Calculated properties

PBEsol predicts that Ga2AlSb3 (#156) has a mass density of 5.103 g/cm^3, a mean NN distance of 2.651 Å, a cell length a of 4.337 Å, a lattice parameter c of 10.62 Å and an average of the 4 shortest interatomic distances from the Sb site of 2.656 Å.
PET-OMAD-S (machine-learned potential) predicts that In2GaPSb2 (I-4m2) has an E_form of -0.1 eV/atom.
PBE gives In5PAs2Sb2 (R3m) (+1% biaxial strain in the (0001) plane) an energy relative to the unstrained structure of 1.751 meV per atom and a half-trace of the in-plane stress tensor (compression negative) of 0.883 GPa.
When BN (phase not stated) is measured, the formation enthalpy is -254.4 kJ/mol (298 K). rev-vdW-DF2 gives boron nitride (#225) an E_form of 0.4 eV/atom.
PBE predicts that CdAgCu2 (P4/mmm) (remark: doubtful: it relaxed to a cell whose proportions differ from the given one's by over 8%; without LO-TO splitting) has a highest phonon wavenumber at q = 0 (without LO–TO splitting) of 206 cm-1.
PBE+D3(BJ) predicts that HgNSe3 (#12) has an average of the 6 shortest interatomic distances from the Hg site of 2.899 Å.
AM05 predicts that CuAl2-type Ta2Ni (#140) has an electronic density of states near the Fermi level (within about 0.2 eV) of 0.953 states/eV per atom.
r2SCAN predicts that GeSb2Se2Te2 (#119) has a cell length a of 5.931 Å, a lattice parameter c of 11.33 Å, a mass density of 6.078 g/cm^3 and a mean NN distance of 2.883 Å.
PBE gives Ta3Nb2VN6 (P-6) (-0.5% uniaxial strain along [0001]) a V/N of 11 Å3/atom.
PBEsol predicts that Si2Sb2O (#36) (remark: doubtful: the gap is so narrow that the bands may be crossed or inverted) has a computed smallest direct gap of 0.258 eV.
PBEsol predicts that low-temperature Ni3Sn2 has an electronic density of states near the Fermi level (within about 0.4 eV) of 0.553 states/eV per atom.
Experiment gives YAsO4 (I41/a) a bulk modulus of 149 GPa (powder, 295 K, synchrotron XRD in a diamond-anvil cell). PET-OMAD-S (machine-learned potential) gives scheelite-type yttrium arsenate (#88) a bulk modulus B0 of 150 GPa.
PBE predicts that TiSiC2 (P3m1) (P3m1 order with 38% unlike pairs) has an orientationally averaged effective hole mass (harmonic average) of 0.647 mₑ and a ΔE relative to the P63mc configuration of -31.92 meV per atom.
PBE gives ordered Co2Ge0.5Si0.5 (#12) (in the unit cell of Pt4GeSi) an electronic density of states near the Fermi level (within about 0.2 eV) of 1.793 states/eV per atom, a spin polarization ratio near the Fermi energy of -71.30 % and a maximum atom-resolved spin moment of 1.042 Bohr magnetons.
GFN1-xTB (tight binding) gives WMo3S5Se3 (#6) (under +2.25% shear between [010] and [001]) (remark: doubtful: it relaxed to a cell whose proportions differ from the given one's by over 8%) an energy relative to the unstrained structure of 0.296 meV per atom and a τ_shear of 0.217 GPa.
SevenNet-l3i5 (machine-learned potential) predicts that MnHfO3 (R3c) (+0.75% biaxial strain in the (0001) plane) has an energy relative to the unstrained structure of 1.205 meV per atom and a half-trace of the in-plane stress tensor (compression negative) of 2.089 GPa.
PBE+D4 gives Li4CTe6O (#189) a computed bandgap energy of 0.0 eV.
PBE predicts that a 2D sheet of GeSc2Te4 has a mean NN distance of 2.858 Å, a z_max − z_min of the atomic positions of 11.05 Å, a cell length a of 4.102 Å and an average of the 6 shortest interatomic distances from the Sc site of 2.942 Å.
PBEsol predicts that InGa2P2Sb (#44) (in the unit cell of InGa2As2Sb) has a bulk modulus B0 of 43 GPa.
PBEsol predicts that chalcopyrite copper gallium diselenide has a lowest zone-center optical phonon frequency (negative if imaginary) of 61.90 cm-1.
PBE gives LaTiNO2 (#24) an E_form of -2.7 eV/atom.
PBEsol predicts that SnGa4Se7 (#7) (+0.5% uniaxial strain parallel to [001]) has a me* of 0.25 mₑ.
HSE06@PBE predicts that CsKH6SnO6 (#146) (+3% biaxial strain in (0001), no Poisson relaxation) has a computed smallest direct gap of 5.410 eV.
PBE0 predicts that CuBiO2 (#156) has a computed bandgap energy of 2.8 eV.